crystal; symmetry; case; functional; remark; V/N [Å³/atom]; experiment
tetragonal LaGaH4F2; I4/mmm; -; GGA-PBEsol; -; 17.1; -
AlRu7; P2/m; -; GFN1-xTB (tight binding); -; 13.6; -
tetragonal LuBiAl2O6; P4/mmm; -; HSE; -; 10.1; -
cubic CuVO3; Im-3; -; r²SCAN; -; 9.4; -
cubic HfWMn4; F-43m; -; r2SCAN-L; -; 13.0; -
triclinic C10H11NTe; P-1; pressurized to 2 GPa; r2SCAN+D4+SOC; -; 9.3; C10H11NTe (P-1) at ambient pressure: volume = 11.24 Å³/atom (294 K, diffraction)
Sn3ZnS4; Pm-3m; -; DFT-LDA; -; 21.3; -
tetragonal Sr4Bi2S; I4/mmm; -; r²SCAN; -; 38.0; -
Zn2ScPN4; I-4; -; r²SCAN; -; 11.3; -
hexagonal Hf4AuGeC2; P-6m2; under biaxial strain of -3% in the (0001) plane; PET-OMat-S (machine-learned potential); -; 15.7; -
rhombohedral Ag8In3Au; R3m; -; GGA-PBEsol; -; 19.0; -
Ti3GaC; Pm-3m; -1.5% biaxial strain in the (001) plane; PET-OMat-S (machine-learned potential); -; 14.1; -
monoclinic C2MgN2Se2; P21/c; pressurized to 3 GPa; rVV10; -; 17.2; -
triclinic C6H4S4; P-1; pressurized to 4 GPa; PET-OMat-S+D3(BJ) (machine-learned potential); -; 11.6; C6H4S4 (P-1) at ambient pressure: volume = 14.46 Å³/atom (100 K, diffraction)
Nb2Co2GeSi; Pmc21; at 4 GPa; PET-OMat-S (machine-learned potential); -; 13.6; -
triclinic ordered AgCd0.5Mg1.5GaS4; P1; pressurized to 8 GPa; r²SCAN; -; 20.3; -
Fe2Si; P-3m1; no spin; r²SCAN; -; 10.2; -
LaMnO3; Pm-3m; -; WC; -; 11.4; LaMnO3 (Pnma): volume = 12.14 Å³/atom (diffraction)
hexagonal LaFe2Ga; P63/mmc; -; DFT-LDA; doubtful; 17.8; -
Ta2MoOs; Fm-3m; +1.5% biaxial strain in the (111) plane; BEEF-vdW; -; 16.8; -
CrB-type YCo; -; -; r²SCAN; -; 20.1; -
CaMg5Se6; C2/m; -; GGA-PBEsol; -; 21.1; -
SrAuAs; P-6m2; -; r²SCAN; -; 24.9; -
Ca4Ag3Ge; R-3m; -; SevenNet-l3i5 (machine-learned potential); -; 25.4; -
rhombohedral PbHfS3; R3c; under biaxial strain of -1.6% in the (0001) plane; PET-OMat-S (machine-learned potential); -; 24.0; unstrained PbHfS3 (Pnma): volume = 23.40 Å³/atom (diffraction)
rhombohedral Pb7S3Se3Te; R3m; under biaxial strain of +1% in the (0001) plane; SevenNet-0 (machine-learned potential); -; 29.7; -
orthorhombic HfS5; Cmcm; -; r2SCAN+D3(BJ); -; 21.8; -
tetragonal YCu2As2Te2O4; I4/mmm; -; r2SCAN+D3(BJ); -; 16.0; -
hexagonal ScAuNiGa; P63mc; -; PET-OMat-S (machine-learned potential); -; 16.7; -
trigonal RhSn4; P3121; pressurized to 0.5 GPa; PET-OMAD-S (machine-learned potential); -; 22.6; -
Hf11Mo; Immm; -; SOGGA11; -; 22.8; -
orthorhombic ordered Mg0.2Cd0.4Hg0.4Se; Imm2; -; PET-MAD-S 1.6 (machine-learned potential); -; 28.7; -